DFT results

VNb2GeSi5 (space group I4mm, #107) | PET-OMat-S (machine-learned potential) | atomic volume: 14.5 Å³ per atom
Li2AuSb (space group F-43m, #216), +2.4% strain applied along the [111] axis | MACE-MPA-0 (machine-learned potential) | E_strain: 2.807 meV/atom | uniaxial stress (tension positive): 1.986 GPa
rutile-type zinc(II) fluoride | DFT-HSE06 | calculated minimum direct band gap: 6.070 eV [observed: band gap 7.0 eV]
Hf2Zr5N7 (space group R-3m, #166), biaxial ε∥ = -2.25%, (0001) plane | SevenNet-0 (machine-learned potential) | E_strain: 13.29 meV/atom | average in-plane stress (tensile positive): -8.000 GPa
NiCu2 (space group Fm-3m, #225) | DFT-r2SCAN (remark: doubtful: it includes the strain energy of another functional's geometry) | formation energy per atom: 0.49 eV per atom
Ca2PbHf3O9 (space group P4/mmm, #123) | DFT-PBE | calculated minimum direct band gap: 2.975 eV
ordered In0.6Al0.4As0.4Sb0.6 (space group Imm2, #44), biaxial ε∥ = -1.5%, (001) plane | MACE-MPA-0 (machine-learned potential) | atomic volume: 30.3 Å³ per atom
gallium(III) antimonide (GaSb) | DFT-r2SCAN (remark: without LO-TO splitting) | ω_max(Γ): 223 1/cm [observed: highest zone-centre phonon 226 cm⁻¹ (by Raman scattering, on a bulk sample)]
YSc6N7 (space group R-3m, #166) | PET-OMat-S (machine-learned potential) | compression modulus: 187 GPa
AuCuCd2Si2 (space group F222, #22) | MACE-MPA-0 (machine-learned potential) | formation energy per atom: 0.18 eV per atom
WTaCSi (space group R3m, #160) | DFT-r2SCAN | lattice parameter a: 3.105 Å | unit-cell parameter c: 19.47 Å | theoretical density: 12.40 g cm⁻³ | average nearest-neighbour interatomic distance: 2.272 Å
ordered Mg0.5Cd0.25Zn0.25Se (space group Cm, #8) | DFT-PBE | hole eff. mass (directional harmonic avg.): 0.429 m_0